Calculations on orthorhombic Rb2Pd3Te4 in No. 70 (+3% uniaxial strain along [100]) with DFT (PBE) yield a distance from tellurium to the furthest atom in its first coordination sphere of 2.660 Å and a mean transverse strain ε_trans of -1.171 %. With DFT (PBE), we obtain for cubic AgF in No. 221 (-1% biaxial strain in the (001) plane) an E_strain of 1.078 meV/atom and a direction-averaged in-plane stress σ_ip (positive for tension) of -0.931 GPa. With DFT (PBEsol), we obtain for SiO2 in I41/amd (at 4 GPa) (remark: doubtful) a H − H(P41212) of 18.65 meV/atom. With revPBE, we obtain for HfWMo2N4 in P2/m (at 8 GPa) a mean density of states in a window of roughly ±0.2 eV centred on E_F of 0.445 states/eV per atom. Calculations on trigonal HgZnSe2 in No. 156 (-2% uniaxial strain along [0001]) with SevenNet-l3i5 (machine-learned potential) yield an E_strain of 2.355 meV/atom and a longitudinal stress in uniaxial tension (+) or compression (−) of -1.368 GPa. Calculations on orthorhombic Ca6SiGeO2 in No. 44 with MACE-MPA-0 (machine-learned potential) (remark: without LO-TO splitting) yield a highest Γ-point phonon frequency of 343 cm⁻¹. Calculations on rhombohedral CdZn4Se5 in No. 160 (-1.5% biaxial strain in the (0001) plane, other dimensions held) with WC yield an electron effective mass m* of 0.10 m_0. Calculations on TiMo3Se4Te4 in Pm (+2.4% biaxial strain in the (001) plane) with DFT-LDA yield a mean density of states in a window of roughly ±0.4 eV centred on E_F of 0.528 states/eV per atom. Calculations on tetragonal Ti2NiSi6 in No. 139 with DFT (PBEsol) yield a heat of formation of -0.44 eV per atom. With DFT (PBE), we obtain for monoclinic Al4P3As in No. 8 (-1.2% uniaxial strain along [010]) an electron effective mass m* of 0.33 m_0. Calculations on monoclinic GaAlO3 in No. 8 (-0.5% biaxial strain in the (001) plane) with DFT (PBE) yield a harmonic mean of the directional hole effective masses of 3.711 m_0, an E_strain of 0.664 meV/atom and a direction-averaged in-plane stress σ_ip (positive for tension) of -1.741 GPa. With rigid-ion Morse (force field), we obtain for rhombohedral ScAlO3 in No. 161 (+1.5% biaxial strain in the (0001) plane) an E_strain of 6.612 meV/atom and a direction-averaged in-plane stress σ_ip (positive for tension) of 6.918 GPa. With DFT (PBE), we obtain for rhombohedral In2Al3N5 in No. 166 (+2.4% biaxial strain in the (0001) plane) a calculated direct band gap of 1.940 eV. With r2SCAN meta-GGA, we obtain for monoclinic Al5PAs2Sb2 in No. 8 a harmonic mean of the directional hole effective masses of 0.346 m_0. With MACE-MPA-0 (machine-learned potential), we obtain for cubic Ir3Pt in No. 221 (on the lattice of Ni3Pt) a longitudinal wave speed c_L in a polycrystal of 7.323 km/s, a speed of sound (shear waves, polycrystal) of 3.799 km/s and an elastic-constant Debye temperature T_D of 549.7 K. With DFT (PBEsol), we obtain for rhombohedral ZrTaC2 in No. 166 (remark: without LO-TO splitting) a highest Γ-point phonon frequency of 696 cm⁻¹. Calculations on monoclinic Cu4In3ScO8 in No. 10 with DFT (PBEsol) yield a frequency of the lowest Γ-point optical mode (negative values denote imaginary frequencies) of 30.75 cm⁻¹. Calculations on tetragonal SnNb2CGe2 in No. 119 with AM05 (remark: doubtful: it includes the strain energy of another functional's geometry) yield a heat of formation of 0.27 eV per atom. With r2SCAN meta-GGA, we obtain for PdFe5 in P-6m2 (on the lattice of PdNi5) a mean density of states in a window of roughly ±0.2 eV centred on E_F of 0.970 states/eV per atom, a spin polarization around the Fermi energy of -72.31 % and a largest local magnetic moment (spin contribution) of 2.857 Bohr magnetons. In the lab, Y2O3 (C-type, Ia-3) shows a formation enthalpy of -1905 kJ/mol. With DFT-LDA, we obtain for Y2O3 in R-3c (remark: doubtful: it includes the strain energy of another functional's geometry) a heat of formation of -3.91 eV per atom. With PW91, we obtain for a freestanding sheet of GaSe (+1% uniaxial strain along a shortest lattice vector, other dimensions held) an E_strain of 0.534 meV/atom and a 2D uniaxial stress σ (positive in tension) of 0.679 N/m. Experiment gives TaGa3 (I4/mmm) a = 3.796, c = 8.704 Å (D022). Calculations on D022 TaGa3 with DFT (PBEsol) yield a lattice parameter a of 3.777 Å, a c of 8.631 Å, a volumetric mass density of 10.52 g cm⁻³ and a mean distance to the closest neighbouring atom of 2.671 Å. With DFT (PBE), we obtain for orthorhombic Al2AsSb in No. 31 (-3% uniaxial strain along [010]) a harmonic mean of the directional hole effective masses of 0.315 m_0. Calculations on tetragonal AuInSn2 in No. 99 with DFT (PBEsol) yield an atomic volume of 23.3 Å³ per atom. Calculations on SrCaPI in P4/mmm with WC yield a heat of formation of -1.36 eV per atom. With DFT (PBEsol), we obtain for rhombohedral NaTaSe3 in No. 161 (remark: without LO-TO splitting) a highest Γ-point phonon frequency of 277 cm⁻¹. In experiments on LiTaO3 (R3c), the formation enthalpy is -1419.2 kJ/mol (hexagonal, 298 K). Calculations on LiNbO3-type LiTaO3 with r2SCAN+rVV10 (remark: doubtful: it includes the strain energy of another functional's geometry) yield a heat of formation of -3.02 eV per atom. With DFT (PBE), we obtain for orthorhombic Cs4ClBr3 in No. 65 an atomic volume of 40.9 Å³ per atom. Experimentally, FeSi (cubic B20, P213) at ambient pressure has a highest zone-centre phonon of 436 cm⁻¹ (Raman scattering). Calculations on ε-FeSi in No. 198 (at 4 GPa) with PET-OMAD-S (machine-learned potential) (remark: without LO-TO splitting) yield a highest Γ-point phonon frequency of 480 cm⁻¹. With DFT (PBE), we obtain for orthorhombic Te2MoSe9 in No. 65 a volumetric mass density of 3.844 g cm⁻³, a mean distance to the closest neighbouring atom of 2.545 Å, a lattice parameter a of 7.955 Å, a unit-cell parameter b of 22.26 Å, a c of 5.181 Å and a mean distance between the selenium site and the 2 closest atoms of 2.570 Å. Calculations on rhombohedral K4ZnAs2 in No. 166 with PET-MAD-S 1.6+D3(BJ) (machine-learned potential) (remark: without LO-TO splitting) yield a highest Γ-point phonon frequency of 339 cm⁻¹. Calculations on Mg2Cd4Se3Te3 in P3m1 (on the lattice of Mg2Zn4Se3Te3) with HSE03 yield a calculated electronic band gap of 1.24 eV.